DFT results

Calculations on C$_6$H$_{10}$INO$_2$ [#2] (under 2 GPa pressure) with HSE06+D3(BJ) yield a volume of 8.8 A^3/atom. Experimentally, C6H10INO2 (P-1) at ambient pressure has a volume of 10.57 Å³/atom (293 K, diffraction).
With r²SCAN, we obtain for Ba$_2$NiO$_2$F$_2$ [#139] a volume of 16.6 A^3/atom.
With r²SCAN, we obtain for Ca2Pd6Ga [C2/m] (-2% uniaxial strain along [100]) a volume of 17.9 A^3/atom.
Calculations on YCr$_2$AlO$_6$ [#146] (R3-ordered, unlike-pair fraction 12%) with HSE06 (remark: not the ground state) yield a volume of 10.3 A^3/atom.
Calculations on Ba5SrLa2Sn8 [I4/mmm] with HSE12 yield a volume of 35.7 A^3/atom.
With PBEsol+U, we obtain for NpCr2Ge2 [I4/mmm] a volume of 16.5 A^3/atom.
With r²SCAN, we obtain for Ti$_3$Fe$_2$Pd [#123] ((001) in-plane biaxial strain of +2%) a volume of 13.9 A^3/atom.
With PET-OMat-S (machine-learned potential), we obtain for ZrRhPdAg [#47] a volume of 16.6 A^3/atom.
Calculations on SrSbVO5 [P-1] (-1% biaxial strain in the (100) plane) with HSE06 yield a volume of 16.0 A^3/atom.
Calculations on Pb$_4$SrTe$_5$ [#166] ((0001) in-plane biaxial strain of +1.6%) with PBEsol yield a volume of 34.6 A^3/atom.
With HSE06, we obtain for ferroelectric LiTaO3 [R3c] a volume of 10.5 A^3/atom. Experiment gives LiTaO3 (R3c) a volume of 10.57 Å³/atom (293 K, diffraction).
With MACE-MPA-0+D3(BJ) (machine-learned potential), we obtain for C$_6$H$_9$BrN$_2$Se$_2$ [#15] a volume of 12.8 A^3/atom.
With rVV10, we obtain for C$_6$Al$_2$Cl$_{10}$N$_2$S$_4$ [#2] (under 6 GPa pressure) a volume of 17.4 A^3/atom. As measured, C6Al2Cl10N2S4 (P-1) at ambient pressure has a volume of 22.63 Å³/atom (293 K, diffraction).
With r²SCAN, we obtain for MnFe$_3$PtCo [#25] (remark: doubtful) a volume of 12.9 A^3/atom.
Calculations on CuGaTi$_2$Se$_6$ [#146] with PBEsol yield a volume of 20.0 A^3/atom.
With rVV10, we obtain for C$_{46}$H$_{26}$Br$_6$N$_8$O$_{12}$ [#2] a volume of 11.3 A^3/atom.